33R-SiC (R3m) (-0.5% uniaxial strain along [1-100]) was studied in PET-MAD-S 1.6+D3(BJ) (machine-learned potential), where its V/N equals 10.2 Å³ per atom. In the lab, unstrained SiC (P3m1) shows a volume of 10.34 Å³/atom (diffraction). Ag (R-3m) was studied in EAM (force field), where its V/N equals 17.2 Å³ per atom. Experimentally, Ag (Fm-3m) has a volume of 17.05 Å³/atom (293 K, diffraction). Ga2Al2NP3 (Pm) was studied in GFN1-xTB (tight binding), where its V/N equals 19.7 Å³ per atom. Within r2SCAN, cubic Mg2Sn (at 4.5 GPa) is found to have a V/N of 23.6 Å³ per atom. As measured, Mg2Sn (Fm-3m) at ambient pressure has a volume of 25.73 Å³/atom (diffraction). Ag2CuSn (Pm) was studied in PBE, where its V/N equals 17.9 Å³ per atom. SnSi5Ge6 (Pmm2) (-0.75% uniaxial strain along [010]) was studied in PBEsol, where its V/N equals 22.4 Å³ per atom. Sr2FeNbO6 (P4/mmm) (+1.5% biaxial strain in the (110) plane) was studied in PBEsol, where its V/N equals 12.5 Å³ per atom. BC2N (P222_1) (-0.8% biaxial strain in the (010) plane) was studied in PET-MAD-S 1.6 (machine-learned potential), where its V/N equals 5.8 Å³ per atom. Within PBEsol, HfSi3O8 (C2) is found to have a V/N of 18.0 Å³ per atom. Hf8C5 (R-3m) (-2% biaxial strain in the (0001) plane) was studied in SevenNet-0 (machine-learned potential), where its V/N equals 14.9 Å³ per atom. Hf2SnSiO8 (I-4m2) was studied in SevenNet-l3i5+D3(BJ) (machine-learned potential), where its V/N equals 12.0 Å³ per atom. PdNi7Ge4Si4 (Pm) (+0.8% uniaxial strain along [001]) was studied in PET-MAD-S 1.6 (machine-learned potential), where its V/N equals 13.0 Å³ per atom. Fe4Co5Ni (Cmmm) was studied in PBEsol, where its V/N equals 10.9 Å³ per atom. Within PBE, Hf2ZrSnSe8 (I-42m) is found to have a V/N of 24.5 Å³ per atom. Within PET-OMAD-S (machine-learned potential), IrPt2 (Immm) is found to have a V/N of 14.7 Å³ per atom. Within PBE, M'-YTaO4 (+0.5% uniaxial strain along [010]) is found to have a V/N of 12.6 Å³ per atom. Measurements on unstrained YTaO4 (P2/c) find a volume of 12.22 Å³/atom (diffraction).